DFT results

Within r²SCAN, a neutral As vacancy in As (Cmce) (24-atom cell, from the pure elements) (remark: doubtful: it includes the strain energy of another functional's geometry) is found to have a defect formation energy of 1.3 eV.
InAlAsBi (Cm) was studied in GGA-PBEsol, where its computed electronic band gap equals 0.0 eV.
Within GGA-PBEsol, Sr2HfTiO6 (I4/m) is found to have an atomic volume of 13 Å3/atom.
Within GGA-PBEsol, rock-salt ZrC (Fm-3m) is found to have a ρ_calc of 6.726 g/cm³, an avg. NN distance rNN of 2.336 angstrom and a mean bond length at the Zr site for 6-fold coordination of 2.336 angstrom. In experiments on ZrC (Fm-3m), the density is 6730 kg/m³.
Within GGA-PBEsol, a neutral P-on-Sb antisite in Ga2PSb (P-4m2) (under +1% of biaxial strain in the (001) plane, 32-atom cell) is found to have an average nearest-neighbor outward relaxation at the defect site of -0.198 angstrom and a largest displacement of a host atom of 0.199 angstrom.
A neutral Ga monovacancy in AlInGaPSb2 (P21) (24-atom supercell, elemental reference states) was studied in r²SCAN (remark: doubtful), where its defect formation energy equals 2.6 eV.
Within GGA-PBE, a Te-on-Cl substitution in rock-salt CsCl (on 1 of 16 sublattice sites) (remark: doubtful) is found to have a highest spin magnetic moment among all atomic sites of 0.424 μ_B.
A neutral Ca vacancy in CsCaH3 (R-3m) (under -1% of biaxial strain in the (111) plane (on the ordered crystal's own axes), 45-atom cell, from the pure elements) was studied in PBE+D4 (remark: doubtful: it includes the strain energy of another functional's geometry), where its defect formation energy equals 7.1 eV.
Within GGA-PBE, ordered CuIn0.5Al0.5O2 (C2/m) is found to have a conduction-band effective mass of 0.50 mₑ.
A free-standing 2D crystal of Ti2Sn2MoSe10 (C2) (1-layer) was studied in rev-vdW-DF2, where its avg. NN distance rNN equals 2.576 angstrom, its geometric thickness (center to center of the outermost atoms) equals 3.240 angstrom, its a equals 6.306 angstrom and its length of lattice vector b equals 18.40 angstrom.
Within PET-OMAD-S (machine-learned potential), MoSi7C8 (R3m) is found to have an elastic stiffness coefficient c44 of 109.5 GPa and a ν_VRH of 0.231.
A neutral He interstitial in 3C-SiC (F-43m) (54-atom cell, Si-rich) was studied in GGA-PBEsol, where its defect formation energy equals 2.8 eV.
A neutral Se monovacancy (site 2 of 4) in ordered Hf0.5Zr0.5Sn2S4Se2 (P1) (simulation box of 36 atoms) was studied in PBE+D3(BJ) (remark: doubtful: the moment doesn't fit the electron count, so bands are partly filled on this k-mesh), where its total magnetization of the cell equals 1.514 μ_B and its highest spin magnetic moment among all atomic sites equals 0.190 μ_B.
Ta substituting for Zr (4-fold site) in Zr3GeO8 (I-42m) (1 in 6) was studied in GGA-PBE (remark: doubtful), where its ΔE_sub equals 3.3 eV.
a (100)-oriented Mg2CdO3 surface (C2/m) (19.8 Å slab) was studied in r²SCAN, where its electron affinity χ equals 2.5 eV.
Within GGA-PBE, a free-standing 2D crystal of C (R-3m) (1-layer) is found to have a WF of 4.5 eV. As measured, C (monolayer graphene, P63/mmc) has a work function of 4.62 eV (monolayer, photoemission low kinetic energy cutoff).
BaPd2NSb (P4mm) was studied in GGA-PBE, where its DOS within ~0.4 eV of EF equals 0.579 states/eV per atom.
Within PET-OMat-S (machine-learned potential), an In-on-Al substitution in ScAlO3 (R32) (on 1 of 8 sublattice sites) is found to have a ΔE_sub of 3.8 eV.
Within GGA-PBE, Ba4Hf2ZrPbO12 (I4/mmm) is found to have a formation energy of -2.9 eV atom⁻¹.
WSeTe (P-6m2) (at a (0001) biaxial strain of -0.5%) was studied in HSE06@PBE, where its computed largest gap near EF equals 1.079 eV and its computed E_LUMO − E_HOMO equals 1.079 eV.
Within rev-vdW-DF2, a Sb-on-Nb substitution in ordered Ta0.5Nb0.5SSe (P-6m2) (on 1 of 4 sublattice sites) is found to have a DOS within ~0.4 eV of EF of 0.532 states/eV per atom.
A C-on-N substitution in a sheet of ZrNBr (on 1 of 8 sublattice sites) was studied in LDA, where its WF equals 6.6 eV.
Within PW91, a (110)-oriented Zn3SO2 surface (Cmc21) (10.4 Å slab) is found to have a valence band maximum below the vacuum level of 6.5 eV.
Within LDA, a (111)-oriented Au surface (4.7 Å slab) is found to have an avg. NN distance rNN of 2.866 angstrom, a slab thickness d between the centres of the outermost atoms of 2.376 angstrom and a shortest interatomic distance of 2.866 angstrom.
Within GGA-PBEsol, Cs5Sr2Sb3 (I4/mmm) is found to have an atomic volume of 47 Å3/atom.
Within RPBE, the (110) surface of HfTiSi4 (F222) (6.4 Å film) is found to have a DOS within ~0.2 eV of EF of 0.430 states/eV per atom.
a (10-10)-oriented Sn2PbS3 surface (P-3m1) (3.6 Å slab) was studied in GGA-PBEsol (remark: doubtful: it includes the strain energy of another functional's geometry), where its surface energy γ equals 0.6 J m⁻².
A Nb-on-Ti substitution (site 1 of 2) in TiSiC2 (P3m1) (on 1 of 8 sublattice sites) was studied in SevenNet-0 (machine-learned potential), where its ΔE_sub equals 0.6 eV.
Within LAK, the (110) surface of CaC2-I (I4/mmm) (13.5 Å film) (remark: doubtful: it includes the strain energy of another functional's geometry) is found to have a surface energy γ of 0.5 J m⁻².
Within r²SCAN, TiV4Si3 (I4/mcm) is found to have a DOS within ~0.4 eV of EF of 0.782 states/eV per atom.
Within optB88-vdW, Ga2YInAl2N6 (Cm) is found to have a formation energy of -0.9 eV atom⁻¹.
A neutral Si vacancy in SiGe7 (P-42m) (under -1.5% of biaxial strain in the (001) plane, 32-atom cell, Ge-rich) was studied in SevenNet-0 (machine-learned potential), where its defect formation energy equals 0.9 eV.